Computed values

HSE06 gives Ge1 Na1 O5 Sb1 (space group C2/c, No. 15) a calculated least direct gap of 4.23 eV.
HSE06 predicts that Ca2Sn3O8 (space group C2/m) has a calculated least direct gap of 4.59 eV.
HSE06 predicts that Al5C3N (space group P63/mmc) has a calculated least direct gap of 3.07 eV.
HSE06 gives orpiment (arsenic(III) sulfide) a calculated least direct gap of 2.94 eV. Measurements on As2S3 (phase not stated) find a smallest direct gap of 2.8 eV (single crystal, absorption).
HSE06 gives boron subphosphide (B$_6$P) (space group R-3m, No. 166) a calculated least direct gap of 3.49 eV.
HSE06 predicts that α-zinc diphosphide has a calculated least direct gap of 2.30 eV, a density of 3.53 g/cm³ and an energy above competing phases of -116 meV/atom. As measured, it has a smallest direct gap of 2.46 eV (at an unstated temperature) and a density of 3.51 g/cm³ (tetragonal).
r2SCAN+U gives O4 Ti2 V1 (space group C2/m, No. 12) a calculated least direct gap of 1.33 eV.
HSE06 gives O8 Pb2 Ti3 (space group C2/m, No. 12) a calculated least direct gap of 3.02 eV and a calculated band gap with spin-orbit coupling of 2.73 eV.